Calculated properties

Formula; Space group; System; Theory; Calculated lowest direct bandgap [eV]; observed
rhombohedral KAgF6; R-3m; at 6 GPa; DD-RSH-CAM; 5.793; -
monoclinic CdSnO3; P2_1/m; -2.25% uniaxial strain along [010], other dimensions held; HSE12; 2.968; unstrained CdSnO3 (Pnma): optical gap 3.0 eV (at an unstated temperature)
tetragonal Li6S2Se; I4/mmm; +1.5% biaxial strain in the (001) plane, other dimensions held; optB88-vdW; 3.514; -
Ca2AsF; Pmmn; -; hybrid DFT (HSE06); 1.775; -
LiNbO3-type LiTaO3; -; at 10 GPa; r2SCANh; 5.445; LiTaO3 (R3c) at ambient pressure: smallest direct gap 4.9 eV (298 K)
1T-HfS2; -; -; HSE06+D3(BJ); 2.784; -
In5SnSb3Te; P1; -; hybrid DFT (HSE06); 0.227; -
SnBi4S7; P-3m1; -; hybrid DFT (HSE06); 1.140; -
triclinic InAu2AsS4; P1; -; HISS; 2.308; -
orthorhombic Pb3SnS4; Amm2; -; hybrid DFT (HSE06); 1.530; -
monoclinic PS; C2/c; -; DFT (LDA); 1.541; -
rhombohedral Ca2SSe; R-3m; -; DFT (LDA); 2.766; -